First-principles data

ordered Hf$_{0.5}$Ti$_{0.5}$C in #166 was studied in LDA, where its near-Fermi-level density of states (DOS, window half-width ≈ 0.2 eV) equals 0.149 states/eV per atom. the delafossite CoPdO$_{2}$(10$\bar{1}$0) surface (6.6 Å film) was studied in PW91, where its near-Fermi-level density of states (DOS, window half-width ≈ 0.2 eV) equals 0.689 states/eV per atom. A sheet of TaSnSe4 in P2/m (1 layer) was studied in PBE+D3(BJ), where its near-Fermi-level density of states (DOS, window half-width ≈ 0.2 eV) equals 0.429 states/eV per atom. A freestanding sheet of NbSe$_{2}$ in #166 (4 layers) was studied in PBE+D3(BJ), where its near-Fermi-level density of states (DOS, window half-width ≈ 0.2 eV) equals 0.591 states/eV per atom. Within LDA, Ta in Im-3m is found to have a near-Fermi-level density of states (DOS, window half-width ≈ 0.2 eV) of 1.325 states/eV per atom and a ⟨v$_{F}$⟩ of 6.101 10⁵ m/s. Within PBEsol, the (0001) surface of Hg3Li in P63/mmc (9.6 Å film) (remark: doubtful) is found to have a near-Fermi-level density of states (DOS, window half-width ≈ 0.2 eV) of 0.509 states/eV per atom. Within PBE, a thin (11$\bar{2}$0)-oriented layer of BaSi$_{2}$ (about 10 Å thick, with Y for the outermost Ba) is found to have a near-Fermi-level density of states (DOS, window half-width ≈ 0.2 eV) of 0.442 states/eV per atom. the B1 HfN(0 0 1) surface (18.0 Å film) was studied in LDA, where its near-Fermi-level density of states (DOS, window half-width ≈ 0.2 eV) equals 0.294 states/eV per atom. the Ti$_{4}$SiPd(11$\bar{2}$0) surface in #187 (6.7 Å film) was studied in PW91, where its near-Fermi-level density of states (DOS, window half-width ≈ 0.2 eV) equals 1.672 states/eV per atom. The (10-11) surface of PtAs2 in P-3m1 (15.7 Å film) was studied in r2SCAN, where its near-Fermi-level density of states (DOS, window half-width ≈ 0.2 eV) equals 0.433 states/eV per atom. YCI in #12 was studied in LDA, where its near-Fermi-level density of states (DOS, window half-width ≈ 0.2 eV) equals 0.280 states/eV per atom. Within PBEsol, HfTaC2 in P4/mmm is found to have a near-Fermi-level density of states (DOS, window half-width ≈ 0.2 eV) of 0.268 states/eV per atom, a ⟨v$_{F}$⟩ of 7.915 10⁵ m/s, a Hill shear modulus of 222.7 GPa, an E$_{Hill}$ of 535.9 GPa, an elastic stiffness coefficient c$_{11}$ of 578.6 GPa and an elastic stiffness coefficient c$_{12}$ of 200.9 GPa. In experiments on HfTaC2 (alloy, Fm-3m), the Young's modulus is 559.3 GPa.